Simulation summary

Compound, Space group, Case, Theory, Formation enthalpy [eV/atom], experiment
B1 strontia, -, no spin, DFT-r2SCAN, -3.0, "SrO (Fm-3m): formation enthalpy = -592 kJ/mol (298 K, Kubaschewski thermochemical tables)"
MgCdTeSe, R3m, -, HSE06+D3, -0.9, -
Eu2Te5, Cmcm, -, r²SCAN+rVV10, -1.1, -
Ti₇TaN₈, Fm3̄m, -, DFT-PBEsol, -1.8, -
pentavanadium octasulfide (V₅S₈), C2/m, -, r²SCAN+rVV10, -1.2, -
Cd₂ZnO₃, P3̄m1, -, HSE06+D3, -1.2, -
Ba₂CuO₂I, P2₁/m, -, r²SCAN+rVV10, -2.2, -
Er₃Cu₄Ge₄, Immm, -, DFT-r2SCAN, -0.7, -
Y₈Sc₂₄ON₃₂, P1, no spin, DFT-r2SCAN, -2.1, -
Al32C16TeSe7S8, I-4, -, r²SCANh, -0.6, -
La₂MnTiO₆, P2₁/c, -, r²SCAN+U, -3.4, -
Ag₂H₃C₆O₄SCl, P2₁/c, -, r²SCAN+rVV10, -0.4, -
Na₂MgGeO₄, Pc, -, DFT-r2SCAN, -2.2, -
spinel cadmium aluminum selenide, -, -, DFT-r2SCAN, -0.9, -
AgGaSnSe₄, I4̄, -, DFT-r2SCAN, -0.5, -
Er₂NBr₂, P3̄m1, -, r²SCAN+rVV10, -2.0, -